Computed values

[BEEF-vdW] cubanite (CuFe2S3) in Pnma, no. 62: Fe spin moment = 2.98 μ_B [experiment: ordered moment 3.2 μB (orthorhombic cubanite, single crystal, for Fe, neutron diffraction)]